DFT results

TiNbVW (F-43m)
functional: HSEsol+SOC
volume: 15.4 Å³ per atom

MgLaIrGe2 (#119)
functional: HSE06
volume: 19.5 Å³ per atom

CdZn4Se4Te (#44)
functional: HSE06
volume: 25.4 Å³ per atom

AgAlSe2 (P42/m)
functional: WC
volume: 28.1 Å³ per atom
expt.: AgAlSe2 (I-42d): volume = 23.83 Å³/atom (diffraction)

La2W4PbSiGe2C2 (#107)
functional: HSE06
volume: 17.4 Å³ per atom

Cu3In (#139)
functional: PBEsol
volume: 13.6 Å³ per atom

1T-zirconium ditelluride, uniaxial strain ε = +1.5% along [1-100]
functional: rVV10
volume: 31.6 Å³ per atom

Pb3S2Se (Immm)
functional: rVV10
volume: 28.4 Å³ per atom